Computed values

At the GGA-PBEsol level, CaNiLiGa (R3m) (on the lattice of SrNiLiGa) (remark: without LO-TO splitting) shows a highest optical phonon frequency at Γ of 369 cm^-1. According to r²SCAN, tetragonal Al4Ga2ZnY (P4/mmm) has an E_f of -0.23 eV/atom. According to r²SCAN, tetragonal AlFeLa2O6 (I4/m) (+3% biaxial strain in the (001) plane, other dimensions held) (remark: not the ground state) has an average of the two in-plane principal stresses (tension taken as positive) of 10.65 GPa. At the r²SCAN level, tetragonal TiCu2Ag2Se4 (I-42m) shows an effective mass of electrons of 1.27 m_0. At the SevenNet-0 (machine-learned potential) level, tetragonal InAgAuPd (I-4m2) shows a volume per atom of 18.0 Å3/atom. At the ωB97X level, SrGeS2 (Pm) shows a theoretical bandgap energy of 5.37 eV. According to r²SCAN, cubic TaNiF6 (Fm-3m) (remark: doubtful: two programs disagree under PBEsol) has a density of electronic states g(E) within roughly 0.2 eV on either side of the Fermi level of 1.486 states/eV per atom. According to DFT-LDA, Li3Ru (P63/mmc) (remark: doubtful) has a volume per atom of 12.7 Å3/atom. According to LAK, WNbS2TeSe (Pm) has a theoretical bandgap energy of 0.00 eV. At the GGA-PBEsol level, Ba10CaLa (I4/mmm) shows an E_f of 0.05 eV/atom. At the r2SCAN+D3(BJ) level, monoclinic AsP5 (Cm) (remark: doubtful: two programs disagree under rev-vdW-DF2) shows an effective mass of electrons of 0.30 m_0. According to rMS-RPBEl, hexagonal MoNbTe4 (P-6m2) has a density of electronic states g(E) within roughly 0.2 eV on either side of the Fermi level of 0.561 states/eV per atom. According to r2SCAN+SOC, trigonal ordered SnW0.5Mo0.5Te4 (P3m1) has a density of electronic states g(E) within roughly 0.4 eV on either side of the Fermi level of 0.371 states/eV per atom. According to GGA-PBEsol, tetragonal BiMgBaF (P4/nmm) has a theoretical Eg^dir of 0.975 eV. Measurements on it find a band gap of 0.9 eV (LaOAgS-type (1111) tetragonal, powder, diffuse reflectance). At the BLYP level, ilmenite-type MgGeO3 (R-3) shows a volume per atom of 10.6 Å3/atom. When it is measured, the volume is 9.67 Å³/atom (diffraction). At the WC level, tetragonal barium digermanide (I41/amd) (on the lattice of BaSi2) shows a density of electronic states g(E) within roughly 0.2 eV on either side of the Fermi level of 0.313 states/eV per atom.